DFT results

When HfCo2PdSi4 [#6] is calculated with DFT-PBE, the D(E) averaged from about 0.2 eV below to about 0.2 eV above E_F is 0.448 states/eV per atom.
We ran SCAN on Pb3C2Ge [#119] and found that its D(E) averaged from about 0.2 eV below to about 0.2 eV above E_F is 0.233 states/eV per atom.
When TaMnB4 [#160] is calculated with DFT-PBE, the D(E) averaged from about 0.2 eV below to about 0.2 eV above E_F is 0.402 states/eV per atom, the degree of spin polarisation around E_F is 15.20 % and the maximum local spin moment is 1.445 Bohr magnetons.
When Sn3Se4Te2 [#164] (biaxially strained by -2% in the (0001) plane) is calculated with PBEsol+D3(BJ) (remark: doubtful: the k-mesh, or the interpolation on it, may be too coarse), the D(E) averaged from about 0.2 eV below to about 0.2 eV above E_F is 0.301 states/eV per atom.
When Sn2GeSi [Pmm2] (-0.75% biaxial strain in the (100) plane) is calculated with revPBE+D3(BJ), the D(E) averaged from about 0.2 eV below to about 0.2 eV above E_F is 0.050 states/eV per atom.
When TiMoAl6 [#123] (biaxially strained by -1.2% in the (001) plane) is calculated with DFT (LDA), the D(E) averaged from about 0.2 eV below to about 0.2 eV above E_F is 0.311 states/eV per atom, the total energy per atom referenced to zero strain is 4.545 meV/atom and the average in-plane stress (tensile positive) is -4.102 GPa.
We ran DFT (LDA) on a sheet of ZrSnS2Se2 (+2% biaxial strain in its plane) and found that its D(E) averaged from about 0.2 eV below to about 0.2 eV above E_F is 0.148 states/eV per atom.
We ran DFT-PBE on CoPtCu6 [#187] (biaxially strained by +1.5% in the (0001) plane) and found that its D(E) averaged from about 0.2 eV below to about 0.2 eV above E_F is 0.818 states/eV per atom, its degree of spin polarisation around E_F is -63.01 %, its maximum local spin moment is 1.592 Bohr magnetons, its total energy per atom referenced to zero strain is 4.643 meV/atom and its average in-plane stress (tensile positive) is 4.058 GPa.
We ran DFT (LDA) on BaCo2CN [#69] (biaxially strained by +1.5% in the (001) plane) and found that its D(E) averaged from about 0.2 eV below to about 0.2 eV above E_F is 0.560 states/eV per atom.
We ran DFT (LDA) on GeSi3C3Sn [P3m1] (-1.2% biaxial strain in the (11-20) plane) and found that its D(E) averaged from about 0.2 eV below to about 0.2 eV above E_F is 0.136 states/eV per atom, its total energy per atom referenced to zero strain is 4.243 meV/atom and its average in-plane stress (tensile positive) is -4.075 GPa.
We ran DFT-PBEsol on B2 AlIr (at the lattice parameters of AlCu) (remark: doubtful) and found that its D(E) averaged from about 0.2 eV below to about 0.2 eV above E_F is 0.234 states/eV per atom.
When westerveldite (FeAs) is calculated with DFT-PBE (remark: doubtful), the D(E) averaged from about 0.2 eV below to about 0.2 eV above E_F is 0.296 states/eV per atom.
We ran optB88-vdW on TaWS4 [#187] and found that its D(E) averaged from about 0.2 eV below to about 0.2 eV above E_F is 0.402 states/eV per atom.
When H-phase Ti2AlN (biaxially strained by +0.5% in the (10-10) plane) is calculated with DFT (r2SCAN), the D(E) averaged from about 0.2 eV below to about 0.2 eV above E_F is 0.453 states/eV per atom.
When cubic perovskite SrVO3 (biaxially strained by -0.5% in the (111) plane) is calculated with DFT-PBEsol, the D(E) averaged from about 0.2 eV below to about 0.2 eV above E_F is 0.307 states/eV per atom, the maximum local spin moment is 0.000 Bohr magnetons, the total energy per atom referenced to zero strain is 0.750 meV/atom and the average in-plane stress (tensile positive) is -2.067 GPa.
When β-MnO2 [#136] is calculated with DFT-PBEsol, the D(E) averaged from about 0.2 eV below to about 0.2 eV above E_F is 0.245 states/eV per atom and the maximum local spin moment is 2.422 Bohr magnetons. Experimentally, it has an ordered moment of 2.34 μB (rutile, for Mn, neutron scattering).